Computed values

According to PBEsol, Cs2CoSe2 (Ibam) (remark: not the ground state) has a lattice parameter a of 7.316 Å, a unit-cell edge length b of 14.13 Å, a unit-cell edge length c of 6.460 Å, a mass per unit volume of 4.801 g/cm^3, a mean nearest-neighbour distance of 2.852 Å and a shortest center-to-vertex distance in the Co coordination polyhedron of 2.399 Å.
As measured, BaSnO3 (Pm-3m) has a = 4.117 Å (cubic) and a density of 7.24 g/cm³. At the PBEsol level, perovskite BaSnO3 shows a lattice parameter a of 4.128 Å, a mass per unit volume of 7.178 g/cm^3, a mean nearest-neighbour distance of 2.235 Å, a shortest center-to-vertex distance in the Ba coordination polyhedron of 2.919 Å and a longest Ba bond length in the first coordination shell of 2.919 Å.
According to PBEsol, Sb4N3F3 (C2/m) (at 6 GPa) has a lattice parameter a of 11.82 Å, a unit-cell edge length b of 3.527 Å, a unit-cell edge length c of 9.199 Å, a mass per unit volume of 6.996 g/cm^3, a mean nearest-neighbour distance of 2.168 Å and a shortest center-to-vertex distance in the N coordination polyhedron of 2.080 Å.
When YNbO4 (C2/c) is measured, a = 7.645, b = 10.999, c = 5.317 Å (structure refinement by Weitzel & Schröcke, on the paper's own axes). When unstrained YNbO4 (β-fergusonite, C2/c) is measured, the density is 5.57 g/cm³ (calculated from cell). At the PBEsol level, fergusonite YNbO4 (C2/c) (+2.25% uniaxial strain along [001]) shows a lattice parameter a of 7.099 Å, a unit-cell edge length b of 10.85 Å, a unit-cell edge length c of 5.171 Å, a mass per unit volume of 5.579 g/cm^3, a mean nearest-neighbour distance of 1.952 Å and a shortest center-to-vertex distance in the Y coordination polyhedron of 2.311 Å.
In the lab, unstrained HfOs2 (C14, P63/mmc) shows a = 5.184, c = 8.468 Å. According to r2SCAN, HfOs2 Laves phase (-0.75% uniaxial strain along [11-20]) has a lattice parameter a of 5.176 Å, a unit-cell edge length c of 8.559 Å, a mass per unit volume of 18.79 g/cm^3, a mean nearest-neighbour distance of 2.684 Å, a shortest center-to-vertex distance in the Hf coordination polyhedron of 3.007 Å and a longest Hf bond length in the first coordination shell of 3.207 Å.
According to PBEsol, Ni4AgCuSn2 (R-3m) (+1.5% uniaxial strain along [0001]) has a lattice parameter a of 4.214 Å, a unit-cell edge length c of 21.16 Å, a mass per unit volume of 9.851 g/cm^3, a mean nearest-neighbour distance of 2.552 Å, a shortest center-to-vertex distance in the Sn coordination polyhedron of 2.550 Å and a longest Sn bond length in the first coordination shell of 3.011 Å.
According to PBE, BaYCu2O5 (P4/mmm) has a lattice parameter a of 3.892 Å, a unit-cell edge length c of 7.564 Å, a mass per unit volume of 6.281 g/cm^3 and a mean nearest-neighbour distance of 2.115 Å.
At the PBEsol level, AgCuCoAl (F-43m) (at 10 GPa) shows a lattice parameter a of 5.796 Å, a mass per unit volume of 8.780 g/cm^3, a mean nearest-neighbour distance of 2.510 Å and an average distance from the Al site to its 8 nearest neighbors of 2.510 Å.
At the PBEsol level, ordered Ta0.25Nb0.75P (C2) (-1.5% biaxial strain in the (001) plane) shows a lattice parameter a of 4.623 Å, a unit-cell edge length b of 11.11 Å, a unit-cell edge length c of 4.724 Å, a mass per unit volume of 7.987 g/cm^3, a mean nearest-neighbour distance of 2.484 Å and a shortest center-to-vertex distance in the Nb coordination polyhedron of 2.484 Å.
According to PBE+D3(BJ), W2Mo2Se7Te (Pm) (+2% biaxial strain in the (001) plane) has a lattice parameter a of 5.836 Å, a unit-cell edge length b of 3.373 Å, a unit-cell edge length c of 12.81 Å, a mass per unit volume of 8.162 g/cm^3, a mean nearest-neighbour distance of 2.560 Å and a shortest center-to-vertex distance in the Mo coordination polyhedron of 2.543 Å.
At the PBE+U level, SrScFeO4 (P2_12_12_1) shows a lattice parameter a of 5.956 Å, a unit-cell edge length b of 6.663 Å and a unit-cell edge length c of 10.38 Å.
At the PBE level, DyFeSb3 (P6_3/mmc) shows a lattice parameter a of 7.771 Å and a unit-cell edge length c of 4.821 Å.